DFT results

Compound & Space group & System & Theory & Remark & Result & measured \\
\hline
Nb4CN3 & Pm-3m & - & PET-OMat-S (machine-learned potential) & - & polycrystalline shear modulus in the Voigt-Reuss-Hill approximation 112.9 GPa; Hill-averaged Young's modulus 297.9 GPa; C11 567.8 GPa; C12 129.0 GPa; C44 69.87 GPa; Poisson's ratio ν_H in the Hill approximation 0.320 & - \\
CdS & P63mc & on the lattice of CdSe & PET-OMAD-S (machine-learned potential) & - & polycrystalline shear modulus in the Voigt-Reuss-Hill approximation 19.19 GPa; Hill-averaged Young's modulus 48.11 GPa; C11 59.35 GPa; C12 21.51 GPa; C13 16.36 GPa; C33 65.27 GPa & unstrained CdS (P63mc): Young's modulus = 45 GPa, C13 = 47.3 GPa; unstrained CdS (hexagonal, P63mc): shear modulus = 15 GPa (293 K, polycrystal average from single-crystal data), C11 = 84.32 GPa (single crystal), C12 = 54.6 GPa (single crystal, 298 K); unstrained CdS (wurtzite, P63mc): C33 = 91.8 GPa \\
GaAlAsSb & R3m & - & PET-MAD-S 1.6+D3(BJ) (machine-learned potential) & - & polycrystalline shear modulus in the Voigt-Reuss-Hill approximation 33.77 GPa; Hill-averaged Young's modulus 85.46 GPa; C11 110.9 GPa; C12 38.08 GPa; C13 30.96 GPa; C33 124.2 GPa & - \\
Ga₅PAs₃Sb & R3m & - & GFN1-xTB (tight binding) & - & polycrystalline shear modulus in the Voigt-Reuss-Hill approximation 25.99 GPa; Hill-averaged Young's modulus 67.91 GPa; C11 94.36 GPa; C12 45.57 GPa; C13 33.55 GPa; C33 112.9 GPa & - \\
In2PAs & Pmn21 & - & GFN1-xTB (tight binding) & - & polycrystalline shear modulus in the Voigt-Reuss-Hill approximation 18.77 GPa; Hill-averaged Young's modulus 50.95 GPa; Poisson's ratio ν_H in the Hill approximation 0.357; empirically estimated Vickers hardness 2.834 GPa; polycrystalline longitudinal sound velocity 4.068 km s⁻¹; transverse elastic wave velocity in the polycrystal 1.917 km s⁻¹ & - \\
MgPbAl₄O₈ & F-43m & with the lattice vectors of MgCdAl₄O₈ & GGA-PBEsol & - & polycrystalline shear modulus in the Voigt-Reuss-Hill approximation 41.62 GPa; Hill-averaged Young's modulus 117.5 GPa; C11 276.6 GPa; C12 192.1 GPa; C44 41.22 GPa & - \\
Ga₂AlP₃ & P3m1 & with the lattice vectors of Ga₂AlAs₃ & PET-MAD-S 1.6+D3(BJ) (machine-learned potential) & - & polycrystalline shear modulus in the Voigt-Reuss-Hill approximation 44.20 GPa; Hill-averaged Young's modulus 102.8 GPa; C11 116.3 GPa; C12 21.74 GPa; C13 14.45 GPa; C33 123.7 GPa & - \\
Al₂Sn & I4/mmm & - & PET-OMAD-S (machine-learned potential) & doubtful: it relaxed to a cell whose proportions differ from the given one's by over 8% & polycrystalline shear modulus in the Voigt-Reuss-Hill approximation 11.26 GPa; Hill-averaged Young's modulus 31.79 GPa; C11 77.26 GPa; C12 51.62 GPa; C13 53.38 GPa; C33 72.63 GPa & - \\
BiSbSe₃ & R3m & - & PBE+D3(BJ) & - & polycrystalline shear modulus in the Voigt-Reuss-Hill approximation 25.38 GPa; Hill-averaged Young's modulus 63.00 GPa; C11 90.03 GPa; C12 24.50 GPa; C13 25.69 GPa; C33 48.37 GPa & - \\
Ca₃SiSe & Imma & - & GGA-PBEsol & - & polycrystalline shear modulus in the Voigt-Reuss-Hill approximation 13.03 GPa; Hill-averaged Young's modulus 34.86 GPa; Poisson's ratio ν_H in the Hill approximation 0.338; polycrystalline longitudinal sound velocity 4.592 km s⁻¹; transverse elastic wave velocity in the polycrystal 2.271 km s⁻¹ & - \\
FeMn2Ni3 & P4mm & - & MACE-MPA-0 (machine-learned potential) & - & polycrystalline shear modulus in the Voigt-Reuss-Hill approximation 84.69 GPa; Hill-averaged Young's modulus 209.8 GPa; C11 264.4 GPa; C12 15.14 GPa; C13 107.4 GPa; C33 224.1 GPa & - \\
ScCu2GaO4 & P-3m1 & - & GGA-PBEsol & - & polycrystalline shear modulus in the Voigt-Reuss-Hill approximation 50.17 GPa; Hill-averaged Young's modulus 135.8 GPa; C11 216.0 GPa; C12 80.99 GPa; C13 109.1 GPa & - \\
B1 VC & - & - & GFN1-xTB (tight binding) & - & polycrystalline shear modulus in the Voigt-Reuss-Hill approximation 115.4 GPa; Hill-averaged Young's modulus 293.6 GPa; C11 410.6 GPa; C12 116.6 GPa; C44 98.14 GPa; Poisson's ratio ν_H in the Hill approximation 0.272 & shear modulus = 157 GPa (298 K), Young's modulus = 431 GPa (cubic face-centered), Poisson's ratio = 0.22 (cubic) \\
InGaS2 & P4/mmm & - & MACE-MPA-0 (machine-learned potential) & - & polycrystalline shear modulus in the Voigt-Reuss-Hill approximation 24.49 GPa; Hill-averaged Young's modulus 63.28 GPa; C11 78.88 GPa; C12 42.25 GPa; C13 27.30 GPa; C33 105.5 GPa & - \\
zinc-blende GaAs & - & - & rSCAN & - & polycrystalline shear modulus in the Voigt-Reuss-Hill approximation 44.07 GPa; Hill-averaged Young's modulus 110.4 GPa; C11 121.8 GPa; C12 50.58 GPa; C44 50.81 GPa & shear modulus = 46.6 GPa, Young's modulus = 116 GPa, C11 = 118 GPa (293 K), C12 = 53.72 GPa (single crystal, 300 K), C44 = 59.4 GPa (zinc blende) \\
PbF2 & Fm-3m & - & MACE-MPA-0 (machine-learned potential) & - & polycrystalline shear modulus in the Voigt-Reuss-Hill approximation 24.51 GPa; Hill-averaged Young's modulus 65.08 GPa; C11 101.5 GPa; C12 43.81 GPa; C44 21.97 GPa; Poisson's ratio ν_H in the Hill approximation 0.328 & shear modulus = 22.43 GPa (fluorite, 298 K, Hill average of single-crystal elastic constants, resonance), Young's modulus = 60.6 GPa (β), C11 = 88.8 GPa (cubic, single crystal, 300 K), C12 = 47.2 GPa (fluorite, single crystal), C44 = 24.54 GPa (cubic, single crystal, 300 K), Poisson's ratio = 0.33 (β) \\